{"compound": "(100) rutile germanium dioxide surface", "space_group": "P42/mnm", "system": "4.5 Å film", "method": "HSE06@PBE", "calculated band gap [eV]": 4.14, "measured": "bulk GeO2 (rutile, P42/mnm): optical gap 5.35 eV (direct-allowed transition)"}
{"compound": "RbO3Cl", "space_group": "R3m", "system": "(11-20) surface, 12.1 Å film", "method": "HSE06@PBE", "calculated band gap [eV]": 6.62}
{"compound": "(100) FePtGeSi surface", "space_group": "P21", "system": "4.7 Å film", "method": "DFT-PBE", "remark": "doubtful: the gap is so narrow that the bands may be crossed or inverted", "calculated band gap [eV]": 0.03}
{"compound": "(111) β-cobalt surface", "system": "15.9 Å film", "method": "DFT-PBEsol", "remark": "doubtful", "calculated band gap [eV]": 0.00, "measured": "bulk Co (A1, Fm-3m): band gap 0 eV (metallic, no gap)"}
{"compound": "BiSbS3", "space_group": "R3m", "system": "sheet, 1 layer", "method": "HSE06@PBE", "calculated band gap [eV]": 1.43}
{"compound": "Tl2Ti2AsPSe10", "space_group": "Cm", "system": "2D sheet, 1 layer", "method": "DFT-HSE06", "calculated band gap [eV]": 1.75}
{"compound": "(001) Zn2Al5 surface", "space_group": "C2/m", "system": "8.3 Å film", "method": "DFT-PBE", "calculated band gap [eV]": 0.00}
{"compound": "TaCrN2", "space_group": "P3m1", "method": "DFT-PBEsol", "calculated band gap [eV]": 0.00}
{"compound": "Cs3RbO2", "space_group": "R-3m", "method": "DFT-HSE06", "calculated band gap [eV]": 1.68}
{"compound": "(11-20) Cd5S3SeTe surface", "space_group": "R3m", "system": "4.2 Å film", "method": "DFT-PBE", "calculated band gap [eV]": 2.05}
{"compound": "NaTiWO4", "space_group": "P3m1", "method": "DFT-HSE06", "calculated band gap [eV]": 0.00}
{"compound": "ordered GaTe0.5Se0.5", "space_group": "R3m", "system": "2D sheet, 4 layers", "method": "PBE+D3(BJ)", "calculated band gap [eV]": 0.34, "measured": "GaTe0.5Se0.5 (alloy, monoclinic, C2/m): band gap 1.8 eV (nanostructure, photoluminescence)"}
{"compound": "ScInSiGeO7", "space_group": "P1", "method": "DFT-HSE06", "calculated band gap [eV]": 4.89}
{"compound": "cuprous oxide (Cu2O)", "space_group": "Pn-3m", "system": "(111) surface, 4.9 Å film", "method": "DFT-PBEsol", "calculated band gap [eV]": 0.81, "measured": "bulk Cu2O (cuprite, Pn-3m): band gap 2.1 eV"}
{"compound": "WMoS2Se2", "space_group": "Pm", "system": "sheet, 2 layers", "method": "HSE06@PBE", "calculated band gap [eV]": 1.70, "measured": "WMoS2Se2 (alloy, P63/mmc): optical gap 1.74 eV (nanostructure, UV-Vis absorbance)"}
{"compound": "niobium carbide (NbC)", "space_group": "F-43m", "system": "(110) surface, 13.7 Å film", "method": "revPBE", "calculated band gap [eV]": 0.00, "measured": "bulk NbC (NaCl type, Fm-3m): band gap 0 eV (a metal, no gap)"}
{"compound": "FePSe3", "space_group": "R-3", "system": "2D sheet, 3 layers", "method": "PBE+D3(BJ)", "remark": "doubtful", "calculated band gap [eV]": 0.00, "measured": "bulk FePSe3 (rhombohedral, R-3): optical gap 1.3 eV"}
{"compound": "ordered W0.5Mo0.5Te2", "space_group": "C2/m", "method": "DFT (LDA)", "calculated band gap [eV]": 0.75}
{"compound": "Sb2Se2Te", "space_group": "R3m", "system": "sheet, 1 layer", "method": "PBE+D3(BJ)", "calculated band gap [eV]": 0.76}
{"compound": "TiSiO4", "space_group": "Pmn21", "system": "(100) surface, 8.4 Å film", "method": "DFT-r2SCAN", "calculated band gap [eV]": 2.63}
{"compound": "magnesium silicon nitride (MgSiN2)", "space_group": "P3m1", "system": "(11-20) surface, 7.7 Å film", "method": "HSE06@PBE", "calculated band gap [eV]": 3.04, "measured": "bulk MgSiN2 (Pna21): band gap 5.6 eV (X-ray emission and absorption)"}
{"compound": "tiemannite (mercury selenide)", "system": "(110) surface, 15.5 Å film", "method": "HSE06+D3(BJ)", "calculated band gap [eV]": 0.68, "measured": "bulk HgSe (F-43m): band gap 0.0 eV (zero-gap material)"}
{"compound": "potassium chloride (KCl)", "system": "thin film exposing the (110) face, about 9 Å thick, with Na for the outermost K", "method": "DFT-r2SCAN", "calculated band gap [eV]": 4.92}
{"compound": "(100) ordered In0.6Ga0.4As surface", "space_group": "I-4m2", "system": "8.5 Å film", "method": "LAK", "calculated band gap [eV]": 1.26}